Simulation summary

DFT (PBE) run on GeSi3C3Sn in P3m1, P substituting for Si (next to 1 C), 1 in 12 finished: a-axis lattice constant = 3.390 Å, lattice parameter c = 11.48 Å, mean distance between the dopant and the closest atom = 1.828 Å, relative change in volume per atom = -0.017 %
PBE+D3(BJ) run on TiSnS4 in P2/m finished: a-axis lattice constant = 5.576 Å, b lattice parameter = 3.524 Å, lattice parameter c = 6.252 Å
DFT (r2SCAN) run on SnPtSe4 in Imma finished: a-axis lattice constant = 7.510 Å, b lattice parameter = 7.706 Å, lattice parameter c = 10.62 Å
PBE+D3(BJ) run on ordered Hf0.5Zr0.5Cl4 in P1, S substitutional on Cl (SCl) (site 4 of 4), 1 in 24 finished: a-axis lattice constant = 6.207 Å, b lattice parameter = 6.342 Å, lattice parameter c = 7.345 Å, average distance from the dopant site to its 2 nearest neighbors = 2.586 Å, relative change in volume per atom = -0.297 %
DFT (PBEsol) run on B2 YCu finished: a-axis lattice constant = 3.424 Å, mass density = 6.308 g/cm^3, mean distance to the closest neighbouring atom = 2.965 Å, Y–neighbour distance averaged over the 8 closest atoms = 2.965 Å; vs observed: a = 3.477 Å (CsCl type)
DFT (PBE) run on Al2TaNbN4O2 in P1, C substituting for N (site 2 of 4), 25% C finished: a-axis lattice constant = 5.590 Å, b lattice parameter = 5.834 Å, lattice parameter c = 5.871 Å, average distance from the dopant site to its 3 nearest neighbors = 1.991 Å, relative change in volume per atom = 3.921 %
PBE+D3(BJ) run on rhombohedral Bi2Se3 in R-3m finished: a-axis lattice constant = 4.141 Å, lattice parameter c = 28.37 Å, mass density = 7.743 g/cm^3, mean distance to the closest neighbouring atom = 2.903 Å, average interlayer distance d = 9.455 Å; vs observed: a = 4.136, c = 28.615 Å (rhombohedral tetradymite-type, hexagonal setting), density 7.51 g/cm³ (tetradymite)
DFT (PBE) run on GaP in R-3m finished: a-axis lattice constant = 3.884 Å, lattice parameter c = 19.30 Å
DFT (r2SCAN) run on BiPd in P6_3/mmc, Sb substitutional on Bi (SbBi), 6.25% Sb finished: a-axis lattice constant = 4.273 Å, lattice parameter c = 5.700 Å, average distance from the dopant site to its 6 nearest neighbors = 2.757 Å, relative change in volume per atom = -0.683 %
DFT (PBEsol) run on Hf3Zr2N5 in R-3m, Cl substituting for N (site 1 of 3), 20% Cl finished: a-axis lattice constant = 3.184 Å, lattice parameter c = 43.93 Å, average distance from the dopant site to its 6 nearest neighbors = 2.828 Å, relative change in volume per atom = 11.56 %
DFT (PBE) run on TlIn in R-3m, Mg substitutional on In (MgIn), 1 in 16 finished: a-axis lattice constant = 3.470 Å, lattice parameter c = 16.84 Å, average distance from the dopant site to its 12 nearest neighbors = 3.415 Å, relative change in volume per atom = -0.744 %
DFT (PBEsol) run on Zr2TiGeO8 in Cm, N substitutional on O (NO) (site 6 of 8), 12.5% N finished: a-axis lattice constant = 11.52 Å, b lattice parameter = 3.862 Å, lattice parameter c = 7.523 Å, average distance from the dopant site to its 3 nearest neighbors = 2.129 Å, relative change in volume per atom = 0.483 %
PBE+D3(BJ) run on HfGeTe4 in Cmc2_1 finished: a-axis lattice constant = 3.965 Å, b lattice parameter = 15.57 Å, lattice parameter c = 10.88 Å; vs observed: a = 3.979, b = 15.953, c = 10.973 Å (290 K, diffraction, on the paper's own axes)
rev-vdW-DF2 run on TaWSe2Te2 in P-6m2, Nb substitutional on W (NbW), 1 in 4 finished: a-axis lattice constant = 3.494 Å, lattice parameter c = 13.56 Å, average distance from the dopant site to its 6 nearest neighbors = 2.795 Å, relative change in volume per atom = 1.006 %
DFT (PBEsol) run on ordered Cd0.8Hg0.2Te in Imm2 finished: a-axis lattice constant = 4.606 Å, b lattice parameter = 23.00 Å, lattice parameter c = 6.500 Å, mass density = 6.211 g/cm^3, mean distance to the closest neighbouring atom = 2.816 Å, shortest interatomic distance = 2.814 Å
DFT (r2SCAN) run on Nb6AsP5 in C2, Zr substitutional on Nb (ZrNb) (site 4 of 4), 1 in 30 finished: a-axis lattice constant = 4.754 Å, b lattice parameter = 11.57 Å, lattice parameter c = 7.509 Å, average distance from the dopant site to its 6 nearest neighbors = 2.605 Å, relative change in volume per atom = 0.541 %
DFT (PBEsol) run on CoFe in Cmmm finished: a-axis lattice constant = 2.778 Å, b lattice parameter = 3.979 Å, lattice parameter c = 3.938 Å, mass density = 8.757 g/cm^3, mean distance to the closest neighbouring atom = 2.410 Å, shortest interatomic distance = 2.410 Å; vs observed: CoFe (phase not stated): density 8031 kg/m³
DFT (PBE) run on Al4HfZrC5 in Cm, Cl substituting for C (site 5 of 5), 1 in 15 finished: a-axis lattice constant = 5.838 Å, b lattice parameter = 3.370 Å, lattice parameter c = 14.01 Å, average distance from the dopant site to its 6 nearest neighbors = 2.688 Å, relative change in volume per atom = 3.038 %
DFT (PBE) run on zinc-blende GaAs, Sn substitutional on As (SnAs), 1 in 16 finished: a-axis lattice constant = 5.798 Å, average distance from the dopant site to its 4 nearest neighbors = 2.600 Å, relative change in volume per atom = 1.562 %
DFT (PBE) run on GeSiCSn in R3m finished: a-axis lattice constant = 3.768 Å, lattice parameter c = 18.55 Å, mass density = 5.056 g/cm^3, mean distance to the closest neighbouring atom = 2.110 Å, shortest interatomic distance = 1.897 Å
DFT (PBEsol) run on trigonal Mg3Sb2, Ag substitutional on Mg (AgMg) (7-fold site), 1 in 18 finished: a-axis lattice constant = 4.530 Å, lattice parameter c = 7.193 Å, average distance from the dopant site to its 7 nearest neighbors = 2.889 Å, relative change in volume per atom = -0.927 %
PBE+D3(BJ) run on GaBNP in P-6m2 finished: a-axis lattice constant = 3.199 Å, lattice parameter c = 6.673 Å
DFT (LDA) run on SbAs, thin (11-20)-oriented layer, about 10 Å thick finished: a-axis lattice constant = 4.189 Å, b lattice parameter = 5.816 Å, mean distance to the closest neighbouring atom = 2.630 Å, distance between the outermost atomic planes = 7.824 Å
DFT (PBEsol) run on filled skutterudite LaFe4P12, Ru substitutional on Fe (RuFe), 25% Ru finished: a-axis lattice constant = 7.815 Å, average distance from the dopant site to its 6 nearest neighbors = 2.329 Å, relative change in volume per atom = 2.827 %
DFT (PBE) run on InAl2GaO6 in Cm finished: a-axis lattice constant = 12.63 Å, b lattice parameter = 3.111 Å, lattice parameter c = 5.890 Å, mass density = 4.912 g/cm^3, mean distance to the closest neighbouring atom = 1.840 Å, Ga–neighbour distance averaged over the 4 closest atoms = 2.025 Å
PBE+D3(BJ) run on Hf3ZrS3Se5 in P3m1 finished: a-axis lattice constant = 3.675 Å, lattice parameter c = 23.81 Å
DFT (PBE) run on hexagonal Na3P in P63/mmc finished: a-axis lattice constant = 4.969 Å, lattice parameter c = 8.844 Å, mass density = 1.755 g/cm^3, mean distance to the closest neighbouring atom = 2.891 Å, shortest interatomic distance = 2.869 Å; vs observed: a = 4.98, c = 8.8 Å (Na3As type), density 1.74 g/cm³ (hexagonal, calculated density)
DFT (PBEsol) run on perovskite CsCdF3, Al substitutional on Cd (AlCd), 14.3% Al finished: a-axis lattice constant = 4.440 Å, average distance from the dopant site to its 6 nearest neighbors = 1.859 Å, relative change in volume per atom = -1.146 %
DFT (LDA) run on ordered In0.5Ga0.5N in P3m1, Si substitutional on N (SiN) (next to 1 Ga and 3 In), under +0.75% of biaxial strain in the (0001) plane (on the ordered crystal's own axes), 1 in 18 finished: a-axis lattice constant = 3.349 Å, lattice parameter c = 5.566 Å, average distance from the dopant site to its 4 nearest neighbors = 2.340 Å, relative change in volume per atom = 2.717 %
rVV10 run on Pb3BrI5 in P3m1, Se substitutional on I (SeI) (site 1 of 5), 1 in 20 finished: a-axis lattice constant = 4.547 Å, lattice parameter c = 20.67 Å, average distance from the dopant site to its 3 nearest neighbors = 2.965 Å, relative change in volume per atom = -1.470 %
DFT (PBE) run on GeSi2O6 in C2, Ag substitutional on Si (AgSi), 1 in 8 (remark: doubtful) finished: a-axis lattice constant = 8.917 Å, relative change in volume per atom = 2.399 %
DFT (PBEsol) run on Fe3C in Pnma, B substitutional on C (BC), 25% B finished: a-axis lattice constant = 5.010 Å, b lattice parameter = 6.621 Å, lattice parameter c = 4.377 Å, average distance from the dopant site to its 6 nearest neighbors = 2.025 Å, relative change in volume per atom = 0.821 %